DFT results

With GGA-PBEsol, we obtain for AuCsSe3U (Cmcm, orthorhombic) (remark: doubtful: the result may have an error that comes from the set-up or the analysis) a maximum atom-resolved spin moment of 1.915 Bohr magnetons.
With HSE, we obtain for CdO4Pb2Zn (Imm2, orthorhombic) (at 2.5 GPa) an electron band mass of 0.26 m_0.
Calculations on Cd4HgS3Se2 (Imm2, orthorhombic) with r²SCAN yield a D_calc of 5.575 g/cm3, an average distance from each atom to its closest neighbor of 2.585 Å, an a-axis lattice constant of 4.248 Å, a cell length b of 4.248 Å, a unit-cell parameter c of 29.85 Å and an average Cd-site bond length (4 nearest neighbors) of 2.602 Å.
Calculations on BiLa4S4Sb (P4/mmm, tetragonal) with GGA-PBEsol yield a D_calc of 5.705 g/cm3, an average distance from each atom to its closest neighbor of 2.958 Å, an a-axis lattice constant of 4.539 Å, a unit-cell parameter c of 14.34 Å and an average La-site bond length (4 nearest neighbors) of 2.750 Å.
Calculations on C12H16Cl4N2O6Pt (P-1, triclinic) (at 8 GPa) with r2SCAN+D3(BJ) yield a volume of 8.6 A^3/atom. Measurements on C12H16Cl4N2O6Pt (P-1) at ambient pressure find a volume of 11.36 Å³/atom (173 K, diffraction).
With HSE, we obtain for GeSSe3W (Pm, monoclinic) a computed band gap Eg of 0.00 eV.
Calculations on AgBi2Ca (P4/nmm, tetragonal) with PET-MAD-S 1.6 (machine-learned potential) yield a stiffness matrix element C44 of 14.31 GPa, a ν (Hill average) of 0.334, a polycrystalline longitudinal sound velocity of 2.780 km/s, an aggregate shear-wave velocity VS of 1.387 km/s and a Debye temperature from elastic constants of 154.3 K.
With PET-OMat-S+D3(BJ) (machine-learned potential), we obtain for CsCuRb4Sb2 (R-3m, rhombohedral) a volume of 39.5 A^3/atom.
Calculations on CaNNi (P42/mmc, tetragonal) with PBEsol+DMFT yield a largest local d moment surviving at long times in the paramagnet of 0.186 Bohr magnetons, a largest equal-time local magnetic moment of any d shell of 1.030 Bohr magnetons and a m*/m_band of 1.542.
With GGA-PBEsol, we obtain for Hf2Co2Pt (P4/mbm) a net spin moment of 0.12 Bohr magnetons per atom.
With GGA-PBEsol, we obtain for Pt7Pd (Fm-3m) a frequency of the lowest Γ-point optical mode (negative values denote imaginary frequencies) of 95.29 cm^-1.
Calculations on CdLaAu2Zn2 (P-3m1) (+2.25% uniaxial strain along [11-20], other dimensions held) with HSE yield a computed band gap Eg of 0.00 eV.
With rSCAN, we obtain for B2GaLuO6 (R-3, rhombohedral) an electron band mass of 0.58 m_0.
With optB88-vdW, we obtain for Ga4La3Pd4 (Immm, orthorhombic) a mean density of states in a window of roughly ±0.4 eV centred on EF of 0.764 states/eV per atom.
Calculations on CdCu2HfSe4 (I-42m, tetragonal) (+1% uniaxial strain along [001], other dimensions held) with GLLB-SC yield a computed Eg^dir of 2.296 eV.
With GGA-PBEsol, we obtain for AgAlScSn (Pmmm, orthorhombic) a frequency of the lowest Γ-point optical mode (negative values denote imaginary frequencies) of 70.73 cm^-1.